{"formula": "MnHfF6", "sg": "Fm-3m", "case": "neutral Mn-on-Hf antisite, 32-atom cell", "xc": "HISS", "remark": "doubtful", "calculated largest energy gap near the Fermi level [eV]": 2.542}
{"formula": "BaTi2AlO6", "sg": "Cm", "case": "neutral F interstitial, 30-atom cell", "xc": "r2SCAN+rVV10", "calculated largest energy gap near the Fermi level [eV]": 2.149, "calculated energy gap between occupied and unoccupied states [eV]": 0.000}
{"formula": "Cd4Hg2SeTe5", "sg": "P3m1, No. 156", "case": "neutral tellurium monovacancy (V_Te) (site 1 of 5), periodic cell with 36 atoms", "xc": "DFT-PBEsol", "calculated largest energy gap near the Fermi level [eV]": 0.395, "calculated energy gap between occupied and unoccupied states [eV]": 0.395}
{"formula": "Ac2NOCl", "sg": "P3m1, No. 156", "case": "iodine at the chlorine position (I_Cl), on 1 of 9 sublattice sites", "xc": "DD-r2SCANH", "calculated largest energy gap near the Fermi level [eV]": 3.462, "calculated energy gap between occupied and unoccupied states [eV]": 3.462}
{"formula": "ordered Cd0.75Zn0.25O", "sg": "Pmn21, No. 31", "case": "gold at the cadmium position (Au_Cd) (site 1 of 2), on 1 of 12 sublattice sites", "measured": "undoped Cd0.75Zn0.25O (alloy, Fm-3m): optical gap = 2.8 eV", "xc": "DFT-HSE06", "calculated largest energy gap near the Fermi level [eV]": 1.080, "calculated energy gap between occupied and unoccupied states [eV]": 1.080, "total spin magnetic moment of the cell [Bohr magnetons]": 1, "maximum local spin moment [Bohr magnetons]": 0.335}
{"formula": "ordered Sn0.125Ge0.6875Si0.1875", "sg": "Pm, No. 6", "case": "neutral silicon-on-germanium antisite defect (Si_Ge) (site 5 of 11), periodic cell with 32 atoms", "xc": "DFT-HSE06", "calculated largest energy gap near the Fermi level [eV]": 0.430, "calculated energy gap between occupied and unoccupied states [eV]": 0.430}
{"formula": "Cd4Zn3S5Te2", "sg": "R3m, No. 160", "xc": "HISS+SOC", "calculated largest energy gap near the Fermi level [eV]": 0.442, "calculated energy gap between occupied and unoccupied states [eV]": 0.442}
{"formula": "ordered Rb0.5K0.5Cl", "sg": "Fm-3m, No. 225", "case": "radium at the rubidium position (Ra_Rb), on 1 of 8 sublattice sites", "xc": "DFT-HSE06", "calculated largest energy gap near the Fermi level [eV]": 5.957, "calculated energy gap between occupied and unoccupied states [eV]": 0.000}
{"formula": "ordered Mg0.5Cd0.125Zn0.375O", "sg": "P3m1, No. 156", "case": "neutral zinc-on-magnesium antisite defect (Zn_Mg) (site 4 of 4), periodic cell with 48 atoms", "xc": "DD-r2SCANH", "calculated largest energy gap near the Fermi level [eV]": 3.391, "calculated energy gap between occupied and unoccupied states [eV]": 3.391}
{"formula": "ordered InSe0.75S0.25", "case": "chlorine at the selenium position (Cl_Se) (site 3 of 3) in a sheet, on 1 of 12 sublattice sites", "xc": "DFT-HSE06", "calculated largest energy gap near the Fermi level [eV]": 2.171, "calculated energy gap between occupied and unoccupied states [eV]": 0.000}
{"formula": "BSiPN4", "sg": "R3, No. 146", "case": "neutral boron monovacancy (V_B), periodic cell with 56 atoms", "xc": "HLE17", "calculated largest energy gap near the Fermi level [eV]": 3.578, "calculated energy gap between occupied and unoccupied states [eV]": 0.734}
{"formula": "In2GaAs3", "sg": "Pm, No. 6", "case": "carbon at the arsenic position (C_As) (site 3 of 6), on 1 of 12 sublattice sites", "xc": "DFT-HSE06", "calculated largest energy gap near the Fermi level [eV]": 0.444, "calculated energy gap between occupied and unoccupied states [eV]": 0.000}